DFT results

1. V3Li4O7 in P1, triclinic: r2SCAN+U largest local moment 1.43 μB, μ_0M 0.10 T, FM stabilisation energy against the most favourable competing order -27 meV per magnetic atom
2. LuTlSe2 in R-3m, rhombohedral, start: r²SCAN: G0W0@r2SCAN minimum direct G0W0 band gap (r2SCAN starting point) 2.99 eV, r2SCAN-based G0W0 direct–fundamental gap difference 1.10 eV
3. Al3Hf5 in P63/mcm, hexagonal: r2SCAN meta-GGA largest local moment 0.11 μB, μ_0M 0.04 T, absolute DOS spin polarization at E_F 3 %, FM stabilisation energy against the most favourable competing order 2 meV per magnetic atom
4. KLaS4 in I-42d: HSE06 hybrid DFT calculated energy band gap 3.21 eV
5. NiPdGe in P-62m: r2SCAN meta-GGA cell volume per atom 13.4 Å³/atom
6. AlBi3O6 in R-3, rhombohedral: r2SCAN+D4 formation enthalpy -1.73 eV atom⁻¹
7. MoNaO2 in P-1, triclinic: r2SCAN+rVV10 formation enthalpy -1.99 eV atom⁻¹
8. LiAgCuO2 in C2/m: r2SCAN meta-GGA mass density 6.37 g cm⁻³, signed distance to the hull of all other phases (positive above) 26 meV/atom, cohesive energy 3.80 eV atom⁻¹
9. VCoKO4 in I-4, tetragonal: r2SCAN+U cell volume per atom 18.0 Å³/atom
10. Ag3Tl2KS3 in P4/nmm, tetragonal: r2SCAN+rVV10 formation enthalpy -0.44 eV atom⁻¹
11. In5CoLu in P4/mmm, tetragonal: r2SCAN meta-GGA cell volume per atom 21.5 Å³/atom
12. YMg2Cu3As4 in P4/nmm, no spin: r2SCAN meta-GGA formation enthalpy -0.63 eV atom⁻¹
13. Cs3YF6 in Fm-3m: HSE06 hybrid DFT formation enthalpy -3.41 eV atom⁻¹
14. AgNaI2 in P3m1, trigonal: r2SCAN+rVV10 cell volume per atom 38.3 Å³/atom
15. SnNi4Co3 in Fmmm, orthorhombic: r2SCAN meta-GGA largest local moment 2.13 μB, absolute DOS spin polarization at E_F 47 %
16. CoI2 in I-4, tetragonal: r2SCAN+U total magnetic moment per atom 0.00 μB per atom
17. Zn2RhSmK4 in P-3m1, trigonal: the learned potential PET-OMat, at its own relaxed structure and not DFT's mean atomic volume of the MLFF-optimized structure 43.12 Å³/atom, E_f (MLIP energies, MLIP-relaxed geometries) -0.188 eV atom⁻¹, ΔE_MLIP vs. competing phases (all phases MLIP-relaxed) 89 meV/atom
18. Li2Au4S3 in I-42m: r2SCAN meta-GGA total magnetic moment per atom 0.00 μB per atom
19. KNa2Ni3O6 in C2/m, double counting: following, kelvin: 600: PBEsol+DMFT at 600 K magnetic-ion contribution to the states at the poorer edge of that gap 49 %
20. ZnMg2LaN3 in P63/mmc, hexagonal: r2SCAN meta-GGA total magnetic moment per atom 0.00 μB per atom
21. Co2IO6 in P-31c, trigonal: HSE06 hybrid DFT calculated E_g^dir 3.49 eV
22. MnP-type PdSi in Pnma: DFT (PBE) cell volume per atom 15.1 Å³/atom; vs measured: volume 14.65 Å³/atom (diffraction)
23. Ni3O4H in Imma, orthorhombic: r2SCAN+U cell volume per atom 8.9 Å³/atom
24. Au2AgCa3P3 in P63/mmc, hexagonal: r2SCAN meta-GGA formation enthalpy -0.96 eV atom⁻¹